Simulation summary

We ran SevenNet-0 (machine-learned potential) on SnZrSi2O8 in I-4, No. 82 ((001) plane strained biaxially by -3%) and found that its ΔE vs. the undeformed cell is 23.07 meV/atom and its half-trace of the in-plane stress tensor (compression negative) is -12.20 GPa.
We ran SOGGA on Mn3MoSe4 in P-43m, No. 215 (cell parameters taken from MoMn3Te4) (remark: doubtful) and found that its near-Fermi-level density of states (DOS, window half-width ≈ 0.2 eV) is 0.668 states/eV per atom, its spin polarisation near the Fermi level is -79.04 % and its highest spin magnetic moment among all atomic sites is 3.697 μ_B.
When Ni2MnZr in Pmmm, No. 47 is calculated with SevenNet-l3i5 (machine-learned potential) (remark: not the ground state), the G_Hill is 51.30 GPa, the Hill-averaged Young's modulus is 140.3 GPa, the max. Γ phonon freq. (computed cell) is 278.0 cm-1, the Voigt-Reuss-Hill Poisson ratio ν_VRH is 0.367, the longitudinal acoustic velocity (polycrystalline average) is 5.545 km/s and the shear sound speed (polycrystalline) is 2.541 km/s.
When ordered Na0.8Li0.2I in R-3m, No. 166 is calculated with mBJ, the effective mass of electrons is 0.35 m_e.
We ran HSE12s on L10 RhTi (uniaxial strain ε = -3% along [001]) and found that its mean Fermi velocity ⟨v_F⟩ is 5.750 10⁵ m/s.
We ran r2SCAN+rVV10 on NiNb3O8 in Cm, No. 8 (cell parameters taken from V3NiO8) (remark: doubtful: a control may not isolate what it is meant to, or may not be quite as described) and found that its highest spin magnetic moment among all atomic sites is 1.271 μ_B.
We ran r2SCAN meta-GGA on RuW2Ta3 in Cmmm, No. 65 and found that its near-Fermi-level density of states (DOS, window half-width ≈ 0.4 eV) is 0.456 states/eV per atom.
We ran HSE12s on Pd6CrY in P4/mmm, No. 123 (remark: not the ground state) and found that its calculated bandgap energy is 0.0 eV.
We ran HSE06+D3(BJ) on GaAlP2 in P63mc (remark: doubtful: it includes the strain energy of another functional's geometry) and found that its formation enthalpy is -0.3 eV/atom.
When NaGeBiTe3 in P3m1, No. 156 (+2% strain along [0001], no Poisson relaxation) is calculated with rMGGAC, the effective mass of electrons is 0.27 m_e.
We ran r2SCAN meta-GGA on Sc2MnNi in P4/mmm and found that its calculated bandgap energy is 0.0 eV.
As measured, unstrained BaCu2Se2 (Pnma) has a band gap of 1.63 eV (diffuse reflectance). When BaCu2Se2 in Pnma (+1.5% biaxial strain in the (001) plane) is calculated with HSE06 hybrid DFT, the calculated minimum direct band gap is 1.740 eV and the median optical excitation energy is 5.435 eV.
We ran rev-vdW-DF2 on N in Cmcm, No. 63 (at 3 GPa) and found that its orientationally averaged effective hole mass (harmonic average) is 3.273 m_e.
When MgTl2H4 in I4/mmm, No. 139 is calculated with r2SCAN meta-GGA, the formation enthalpy is 0.1 eV/atom.
We ran PET-OMat-S+D3(BJ) (machine-learned potential) on BeCd2SSe2 in Cm and found that its formation enthalpy is -0.7 eV/atom.
We ran rev-vdW-DF2 on MgAl2SnO6 in P-3m1 and found that its G_Hill is 58.71 GPa, its Hill-averaged Young's modulus is 144.0 GPa, its C11 is 291.5 GPa, its C12 is 98.11 GPa, its C13 is 46.01 GPa and its C33 is 63.35 GPa.
When Al5CoNi4 in P4/mmm, No. 123 is calculated with GGA-PBEsol (remark: without LO-TO splitting), the highest-frequency Γ mode without LO–TO splitting is 373 cm-1.
When BiLi3Se4 in I-42m, No. 121 is calculated with r2SCAN+D3(BJ) (remark: doubtful), the effective mass of electrons is 0.56 m_e.
We ran AM05 on Ti3Pt2Si4 in P3m1, No. 156 and found that its near-Fermi-level density of states (DOS, window half-width ≈ 0.2 eV) is 0.891 states/eV per atom.
We ran r2SCAN meta-GGA on ZrPo in P63/mmc (+1% uniaxial strain along [1-100]) (remark: doubtful) and found that its mean Fermi velocity ⟨v_F⟩ is 3.513 10⁵ m/s.
When Ge2SnSiO8 in Pmmm, No. 47 (uniaxial strain ε = -2% along [001]) is calculated with rigid-ion Morse (force field), the volume is 10 Å³/atom.
When LiCd2InTe4 in I-42m is calculated with PET-OMAD-S (machine-learned potential), the incompressibility is 30 GPa.
When SiGe8C in R3m is calculated with r2SCAN+rVV10 (remark: doubtful: the k-mesh, or the interpolation on it, may be too coarse), the near-Fermi-level density of states (DOS, window half-width ≈ 0.2 eV) is 0.060 states/eV per atom.
When HgBaGe in P63/mmc, No. 194 is calculated with HSE06 hybrid DFT, the calculated bandgap energy is 0.0 eV.
When MnCo4Ge6 in I-42m is calculated with r2SCAN meta-GGA, the shear sound speed (polycrystalline) is 3.092 km/s and the elastic-constant Debye temperature T_D is 421.8 K.
When CuAlSe2 in P42/m is calculated with PBEsol+D3, the effective mass of electrons is 0.53 m_e.
We ran GGA-PBEsol on Al5W in R32, No. 155 and found that its volume is 15 Å³/atom.
We ran TASK on NaSe in Cmce and found that its orientationally averaged effective hole mass (harmonic average) is 0.910 m_e.
When C6H9TlF3NO in P21/c is calculated with rVV10, the volume is 10 Å³/atom.
When TlLiO in P63mc, No. 186 is calculated with rVV10 (remark: without LO-TO splitting), the highest-frequency Γ mode without LO–TO splitting is 493 cm-1.
We ran r2SCAN meta-GGA on Ti4InSiC2 in P-6m2 and found that its calculated bandgap energy is 0.0 eV.
When MgNb2Pt9 in P4/mmm is calculated with SevenNet-l3i5 (machine-learned potential), the lowest q = 0 optical phonon frequency ν_opt (minus sign if imaginary) is 46.80 cm-1.